Crystal & Space group & System & Method & Remark & Result & experimental value \\
\hline
MoSSe & P63mc & sheet, 1 layer & HSE06@PBE & doubtful & ionization energy 6.18 eV & - \\
monoclinic Mg$_4$ZnO$_5$ & C2/m, monoclinic & (100) surface plane, 12.9-Å-thick slab & DFT (r2SCAN) & - & CBM depth below vacuum 3.85 eV & - \\
hexagonal AgCuGa$_2$O$_4$ & P$\bar{6}$m2, hexagonal & neutral Ga monovacancy, 32-atom supercell & hybrid DFT (HSE06) & - & calculated widest gap in the density of states around E$_F$ 0.745 eV; calculated energy gap between occupied and unoccupied states 0.000 eV; total spin moment m$_s$ of the cell 3 Bohr magnetons; highest spin magnetic moment among all atomic sites 0.307 Bohr magnetons & - \\
trigonal palladium ditelluride & P$\bar{3}$m1, trigonal & - & DFT (PBE) & - & DOS within ~0.2 eV of E$_F$ 0.501 states/eV per atom & - \\
tetragonal vanadyl molybdate & P4/n, tetragonal & - & rVV10 & - & calculated band gap 0.00 eV & band gap 1.6 eV (photoacoustic spectroscopy) \\
ZnPt & - & slab model of the (001) surface, ≈7 Å thick, Pt → Hg substitution at the outermost Pt sites & DFT (PBEsol) & - & ⟨d$_{NN}$⟩ 2.547 angstrom; thickness between the outermost atoms 6.319 angstrom; substituent–host nearest-neighbor distance in the film 2.605 angstrom & - \\
monoclinic Bi$_4$Sb$_4$Se$_6$TeS$_5$ & Pm, monoclinic & - & PBE+D3(BJ) & - & volume per atom 26.6 Å3/atom & - \\
ruthenium & - & slab model of the (0001) surface, approximately 9 Å thick & DFT (PBE) & - & vacuum work function 5.01 eV & - \\